Computed values

OFR2 gives Ta5Pd2 (I4/mmm) (+1.6% biaxial strain in the (001) plane) a calculated bandgap energy of 0.00 eV.
B3PW91 predicts that Cs2AcLaSe2S2 (P2/m) has a calculated bandgap energy of 3.58 eV.
r2SCAN+D4 gives baddeleyite-type lutetium oxyfluoride a calculated bandgap energy of 5.23 eV.
r2SCAN+SOC predicts that V4NbC4 (I4/m) has a calculated bandgap energy of 0.00 eV.
HISS gives scheelite-type hafnium silicate a calculated bandgap energy of 7.70 eV. Experiment gives HfSiO4 (amorphous) a band gap of 6.0 eV.
GGA-PBEsol predicts that PdPtGeSi (Pmc21) (on the lattice of CoPtGeSi) has a calculated bandgap energy of 0.00 eV.
r2SCAN+rVV10 gives Cu4Zn2SiGeS8 (Pm) (on the lattice of Cu4Cd2SiGeS8) a calculated bandgap energy of 0.89 eV.
r2SCAN-L predicts that titanium nitride bromide (TiNBr) (R-3m) has a calculated bandgap energy of 0.68 eV.
SG4 predicts that PtInSi (F-43m) has a calculated bandgap energy of 0.00 eV.
HSE06 hybrid DFT gives Y2S2Te (Immm) a calculated bandgap energy of 2.64 eV.
r2SCAN+D3(BJ) predicts that Hf2ZrTiS8 (Pm) has a calculated bandgap energy of 0.74 eV.
WC gives YInS2 (R-3m) (on the lattice of YInSe2) a calculated bandgap energy of 1.01 eV.
HSE06 hybrid DFT gives Ba2ZrSnO6 (Fm-3m) a calculated bandgap energy of 5.83 eV. As measured, BaZr0.5Sn0.5O3 (alloy, Pm-3m) has a band gap of 4.2 eV (UV-vis diffuse reflectance at room temperature).
DFT-LDA predicts that MgPt2In (I4/mmm) (+3% biaxial strain in the (001) plane) has a calculated bandgap energy of 0.00 eV.
B3LYP predicts that Si3Ge2Sn (I-4m2) (+1.2% uniaxial strain along [001]) has a calculated bandgap energy of 1.38 eV.
GGA-PBEsol gives BaAg2Se2 (I4/mmm) a calculated bandgap energy of 0.64 eV.
DD-r2SCANH predicts that K2CuAuO4 (Amm2) has a calculated bandgap energy of 3.75 eV.
HSE06 hybrid DFT predicts that SrMgAu2Zn2 (P-3m1) has a calculated bandgap energy of 0.00 eV.
r2SCAN meta-GGA gives Ag2CdSiSe4 (I-42m) a calculated bandgap energy of 0.78 eV.
GGA-PBEsol gives hcp titanium (+1.5% shear strain between [11-20] and [1-100]) a calculated bandgap energy of 0.00 eV. Experimentally, unstrained Ti (P63/mmc) has a band gap of 0 eV (a metal, no gap).
GW (G0W0 from r2SCAN) gives chalcostibite copper antimony disulfide (+1% uniaxial strain along [001]) a calculated bandgap energy of 1.17 eV. Experiment gives unstrained CuSbS2 (Pnma) a band gap of 1.5 eV (approximate).
PBEsol+DMFT gives B11 TiAu (+3.38% shear strain between [110] and [001]) a calculated bandgap energy of 0.00 eV.
r2SCAN-L predicts that CdMgS2 (Pmn21) (+2.4% uniaxial strain along [001], other dimensions held) has a calculated bandgap energy of 2.14 eV.
HSE06 hybrid DFT predicts that Ga2Al2TeSe5 (P1) has a calculated bandgap energy of 2.48 eV.